DFT results

r2SCAN+U run on sodium metavanadate (No. 38) finished: enthalpy of formation = -2.32 eV per atom [expt.: NaVO3 (C2/c): formation enthalpy -1150 kJ/mol]
r2SCAN+U run on AlMoO3 (No. 161) finished: enthalpy of formation = -2.57 eV per atom